Computed values

Crystal, Space group, Case, Method, Remark, Result, experimental value
D03 Fe3Si, -, -, revTPSS, -, bulk modulus 240 GPa, -
EuF3, No. 62, -, B3LYP, -, theoretical least direct gap 4.73 eV, -
antifluorite Mg2Ge, -, -, r²SCAN0, -, bulk modulus 58 GPa, "bulk modulus = 54.6 GPa (single crystal, from measured single-crystal elastic constants)"
cubic Tl2O3, -, -, optB86b-vdW, -, volume 15.2 Å³ per atom, volume = 14.62 Å³/atom (diffraction)
ZrSe3, No. 11, at the r2SCAN+D4 geometry, r²SCAN, "of the electrons alone, at long wavelengths", refractive index 3.00; birefringence 0.806, -
BaV2O6·H2O, No. 19, -, MS2, -, theoretical least direct gap 3.51 eV, -
akimotoite (MgSiO3), -, -, vdW-DF-cx, -, volume 8.9 Å³ per atom, volume = 8.75 Å³/atom (diffraction)
Ag7PbP3S12, P21/c, -, "HSE06, corrected for spin-orbit coupling", it relaxed far from the starting structure, theoretical band gap 2.56 eV, Ag7PbP3S12 (monoclinic): band gap = 2.09 eV
L12 ScAl3, Pm-3m, -, "PET-OMat (a learned potential that was trained on PBE), at its own relaxed structure and not DFT's", -, volume 17.3 Å³ per atom, -
NiLa3, No. 62, -, vdW-DF2, -, volume 33.6 Å³ per atom, -
CdCl2-type CoCl2, -, -, B3LYP, it relaxed far from the starting structure, volume 31.6 Å³ per atom, volume = 21.09 Å³/atom (diffraction)
ZnNa2Ge2S6, No. 9, r2SCAN-optimized structure, B3LYP, it relaxed far from the starting structure, theoretical band gap 3.77 eV, band gap = 3.25 eV